DFT (r2SCAN) gives ordered Hf0.5Zr0.5TaSi2 [Pmm2] a DOS within ~0.2 eV of E_F of 0.363 states/eV per atom.
vdW-DF-cx predicts that θ-CuGa2 [P4/mmm] (biaxially strained by -2.25% in the (001) plane) has a DOS within ~0.2 eV of E_F of 0.258 states/eV per atom, an average v_F of 11.20 10⁵ m/s and a mean in-plane stress σ_∥ (positive = tensile) of -3.768 GPa.
DFT (r2SCAN) predicts that CsCl-type ruthenium aluminide (external pressure of 6 GPa) has a DOS within ~0.2 eV of E_F of 0.730 states/eV per atom, an average v_F of 5.989 10⁵ m/s and a melting temperature T_m of 2944 K. Experiment gives RuAl (Pm-3m) at ambient pressure a melting point of 2306 K.
DFT (PBE) predicts that YAl3Te4 [I422] has a DOS within ~0.2 eV of E_F of 0.547 states/eV per atom.
DFT-LDA gives Ti2Ta2Ru5Ni [P4mm] a DOS within ~0.2 eV of E_F of 0.750 states/eV per atom and a largest on-site spin moment of 0.001 μB.
DFT-LDA predicts that ordered ReS0.5SeTe0.5 [P3m1] has a DOS within ~0.2 eV of E_F of 0.742 states/eV per atom.
DFT (r2SCAN) predicts that ordered Ge0.5Si2Sn0.5C2 [Imm2] has a DOS within ~0.2 eV of E_F of 0.087 states/eV per atom.
DFT (PBEsol) predicts that ordered Ta0.2Nb0.8N [P-6m2] (uniaxially strained by -1% along [11-20]) has a DOS within ~0.2 eV of E_F of 0.098 states/eV per atom, a total energy per atom referenced to zero strain of 1.792 meV/atom and a stress along the uniaxial loading direction (positive for tension) of -5.417 GPa.
DFT (PBE) gives Ga2NP [P3m1] (biaxially strained by -3.6% in the (0001) plane) a DOS within ~0.2 eV of E_F of 0.091 states/eV per atom.
RPBE predicts that CdMg7 [P-6m2] (remark: doubtful) has a DOS within ~0.2 eV of E_F of 0.328 states/eV per atom.
PBE+D3(BJ) gives TiReS2Se2 [P-6m2] ((0001)-plane biaxial strain: -2.25%, cell clamped out of plane) a DOS within ~0.2 eV of E_F of 0.805 states/eV per atom, a spin polarization ratio near the Fermi energy of 10.87 %, a total energy per atom referenced to zero strain of 8.469 meV/atom and a mean in-plane stress σ_∥ (positive = tensile) of -2.912 GPa.
LDA+U predicts that Li4CuFeO4 [P2/m] has a DOS within ~0.2 eV of E_F of 0.141 states/eV per atom, a spin polarization ratio near the Fermi energy of -31.44 % and a largest on-site spin moment of 3.476 μB.
DFT (PBEsol) predicts that NiAs-type SnCu [P63/mmc] (uniaxially strained by -3% along [0001]) has a DOS within ~0.2 eV of E_F of 0.315 states/eV per atom, an average v_F of 11.80 10⁵ m/s and a stress along the uniaxial loading direction (positive for tension) of -4.944 GPa.
DFT (PBEsol) predicts that MoAg [P4/mmm] (biaxially strained by +2.4% in the (001) plane) has a DOS within ~0.2 eV of E_F of 0.764 states/eV per atom, an average v_F of 5.663 10⁵ m/s and a mean in-plane stress σ_∥ (positive = tensile) of 7.307 GPa.
DFT (PBEsol) gives ZrWSi [P-62m] (at 3 GPa) a DOS within ~0.2 eV of E_F of 0.930 states/eV per atom.
rVV10 gives TiSeTe [P3m1] a DOS within ~0.2 eV of E_F of 0.414 states/eV per atom and an average v_F of 3.825 10⁵ m/s.
DFT (PBEsol) gives K4PtNi [R-3m] (uniaxially strained by +1% along [1-100]) (remark: doubtful) a DOS within ~0.2 eV of E_F of 0.741 states/eV per atom and a largest on-site spin moment of 0.000 μB.
DFT (PBE) gives Bi2RuFeO6 [R3] (+1.6% uniaxial strain along [0001], other dimensions held) (remark: doubtful) a DOS within ~0.2 eV of E_F of 0.672 states/eV per atom, a spin polarization ratio near the Fermi energy of 1.42 % and a total energy per atom referenced to zero strain of 0.751 meV/atom.
PW91 gives CoNiAl2 [Pmn21] a DOS within ~0.2 eV of E_F of 0.680 states/eV per atom.
DFT (PBEsol) predicts that Li2AgAl [F-43m] (on the lattice of Li2AgSn) has a DOS within ~0.2 eV of E_F of 0.348 states/eV per atom and an average v_F of 9.563 10⁵ m/s.
WC gives Ba2Sb [I4/mmm] (+1.8% shear, axes [110] and [001]) a DOS within ~0.2 eV of E_F of 0.613 states/eV per atom.
SCAN predicts that TaTiC2 [P4/mmm] (uniaxially strained by +2.4% along [100]) has a DOS within ~0.2 eV of E_F of 0.282 states/eV per atom and an average v_F of 7.369 10⁵ m/s.
PBE+D3(BJ) gives ordered ReS1.5Te0.5 [P3m1] a DOS within ~0.2 eV of E_F of 0.685 states/eV per atom, a spin polarization ratio near the Fermi energy of 19.56 % and a largest on-site spin moment of 0.471 μB.
r²SCAN+rVV10 predicts that GaBNSb [R3m] has a DOS within ~0.2 eV of E_F of 0.122 states/eV per atom.